Simulation summary

SOGGA predicts that cubic SnO2 (Pa-3) has a volume per atom of 11.1 Å3/atom. Measurements on SnO2 (P42/mnm) find a volume of 11.91 Å³/atom (diffraction).